HSE06+D3 predicts that fluorite EuF$_{2}$ has a C$_{33}$ of 124 GPa, a C$_{44}$ of 30.9 GPa and a C$_{66}$ of 30.9 GPa. Measurements on EuF2 (Fm-3m) find a C44 of 31.7 GPa (fluorite, single crystal, 77 K, ultrasonic). r2SCAN gives anglesite (PbSO$_{4}$) in Pnma a formation enthalpy of -1.6 eV/atom. Measurements on it find a formation enthalpy of -219.5 kcal/mol (single crystal, 298 K). revPBE+D3 predicts that FeO in Fm-3m (remark: in its own antiferromagnetic order) has a magnetic moment per atom of 0.0 μB per atom. revPBE+D3 gives Ba$_{3}$Tb$_{2}$P$_{4}$S$_{16}$ in Pbcn a unit-cell edge length a of 18.859 Å, a b lattice parameter of 10.151 Å and a cell length c of 12.484 Å. Experiment gives Ba3Tb2P4S16 (Pbcn) a = 19.113, b = 10.261, c = 12.616 Å (293 K, diffraction, on the paper's own axes). B3LYP predicts that CsLaP4O12 in P21 has a mean atomic volume of 17 Å^3/atom. Measurements on it find a volume of 16.23 Å³/atom (293 K, diffraction). PBE+D3 gives alpha-BiB$_{3}$O$_{6}$ in C2 a K$_{0}$ of 47 GPa. When it is measured, the bulk modulus is 38 GPa (high-pressure powder XRD). revTPSS predicts that monoclinic WO3 in P21/c has a formation enthalpy of -2.1 eV/atom. In the lab, it shows a formation enthalpy of -840 kJ/mol (yellow, 298 K). r2SCAN+D3 predicts that Cs$_{2}$HgSn$_{3}$S$_{8}$ in P2$_{1}$2$_{1}$2$_{1}$ has a unit-cell edge length a of 7.699 Å, a b lattice parameter of 12.301 Å and a cell length c of 17.987 Å. Experiment gives it a = 7.667, b = 12.341, c = 17.901 Å (293 K, diffraction, on the paper's own axes).